Task: estimate the optB88-vdW result for Ge_{Al} in lanthanum aluminum oxide (LaAlO3) (Imma) (x_Ge = 25%).
Answer: theoretical widest band gap in the vicinity of the Fermi level 3.744 eV and theoretical HOMO-LUMO energy gap ΔE_HL 0.000 eV
Experiment gives undoped LaAlO3 (perovskite, R-3c) a band gap of 5.6 eV.

Q: What does vdW-DF3-opt1 give for the (110) surface of SrLa4Se5 (I4/mmm) (12.1 Å film) (remark: doubtful: it includes the strain energy of another functional's geometry)?
A: The surface energy σ is 0.7 J/m2.

Task: estimate the HSE06 result for K2SBr5Cl (I4mm) (remark: doubtful).
Answer: direction-averaged hole mass m_h (harmonic mean) 1.508 m_0

Q: What does MACE-MPA-0 (machine-learned potential) give for In2BiO5 (C2/c)?
A: The ΔH_f is -1.5 eV/atom.

Q: What does PBEsol give for ScCoTiSi2 (C2/m)?
A: The D(E) averaged from about 0.4 eV below to about 0.4 eV above E_F is 0.652 states/eV per atom.

Task: estimate the HISS result for a sheet of AuSb2S2 (P21/m) (2 layers).
Answer: theoretical bandgap 0.0 eV

Q: What does r2SCAN give for dysprosium orthovanadate (DyVO4) (I41/amd)?
A: The volume per atom is 13 Å³/atom.
Measurements on it find a volume of 13.42 Å³/atom (diffraction).

Q: What does r2SCAN give for GdNiAl (P-62m)?
A: The D(E) averaged from about 0.4 eV below to about 0.4 eV above E_F is 0.674 states/eV per atom, the spin polarisation near the Fermi level is 7.59 % and the maximum atom-resolved spin moment is 7.167 μB.

Q: What does PBEsol give for the (110) face of SrCaGe (F-43m) (film 5.2 angstroms in thickness)?
A: The surface energy σ is 0.6 J/m2.

Task: estimate the r2SCAN result for Zr4Ta2SiC4 (C2/m).
Answer: shear sound speed (polycrystalline) 3.830 km s⁻¹ and Debye temperature (elastic) 516.3 K

Task: estimate the PET-OMat-S (machine-learned potential) result for the (110) face of BaCa2Mg (P4mm) (film 5.8 angstroms in thickness).
Answer: surface energy σ 0.3 J/m2

Q: What does r2SCAN give for Zr3Ti5Co2Ag6 (I4mm)?
A: The crystallographic density D_x is 7.638 g/cm³, the average distance from each atom to its closest neighbor is 2.803 angstrom, the cell parameter a is 4.268 angstrom, the unit-cell parameter c is 30.50 angstrom, the average distance between Ti and its 12 nearest neighbours is 2.893 angstrom and the average distance between Zr and its 12 nearest neighbours is 2.957 angstrom.

Task: estimate the MACE-MPA-0 (machine-learned potential) result for MoWSi6C8 (Amm2).
Answer: modulus of rigidity (Hill average) 93.48 GPa, Hill Young's modulus E_H 239.2 GPa, highest phonon frequency at q = 0 for the cell used in the calculation 716.0 1/cm, energy of mixing ΔE_mix (reference states: MoSi3C4 and WSi3C4, both in space group Fmm2) -0.938 meV atom⁻¹, Hill-averaged Poisson ratio 0.280 and isotropic aggregate V_P 7.839 km s⁻¹

Q: What does optB88-vdW give for the (100) surface of PtSnSe (Pca21) (12.5 Å film)?
A: The E_vac − E_F is 4.8 eV.

Q: What does MACE-MPA-0 (machine-learned potential) give for Mo12Rh3Pb (Fm-3)?
A: The volume per atom is 16 Å³/atom.

Task: estimate the PBEsol result for Pt_{Ni} in nickel(II) orthosilicate (Ni2SiO4) (Fd-3m) (substituted fraction x = 1/8).
Answer: substitution energy E_sub 3.2 eV

Q: What does r2SCAN give for V_{Zn}^{×} in MgCu2Zn4 (I4/mmm) (28-atom cell, chemical potentials of the pure elements)?
A: The energy of formation is 0.4 eV.

Task: estimate the r2SCAN result for the (100) surface of BaPdSn3 (I4mm) (7.3 Å film).
Answer: D(E) averaged from about 0.2 eV below to about 0.2 eV above E_F 0.458 states/eV per atom

Q: What does LDA give for P_{S}^{×} in La3P2S (P-3m1) (54-atom cell, chemical potentials of the pure elements) (remark: doubtful: it includes the strain energy of another functional's geometry)?
A: The energy of formation is 1.5 eV.

Task: estimate the SOGGA result for Li_{i}^{×} in sodium fluorotitanate (Na2TiF6) (P-31m) (27-atom cell, chemical potentials of the pure elements) (remark: doubtful: it includes the strain energy of another functional's geometry).
Answer: energy of formation -1.5 eV

Task: estimate the LDA result for Ti4Nb3Pt2 (P-3m1) (remark: doubtful: it includes the strain energy of another functional's geometry).
Answer: ΔH_f -0.5 eV/atom

Task: estimate the r2SCAN+D4 result for the (10-10) face of cadmoselite (cadmium(II) selenide) (film 11.2 angstroms in thickness).
Answer: conduction band minimum below the vacuum level 4.4 eV
In experiments on CdSe (wurtzite, P63mc), the electron affinity is 4.95 eV (300 K).

Q: What does PBEsol give for Pb_{As} in Y5As3 (P-31m) (substituted fraction x = 1/18)?
A: The substitution energy E_sub is 1.8 eV.

Task: estimate the r2SCAN result for the (10-10) face of ZrNi2Si (P63/mmc) (film 3.4 angstroms in thickness).
Answer: E_vac − E_F 3.5 eV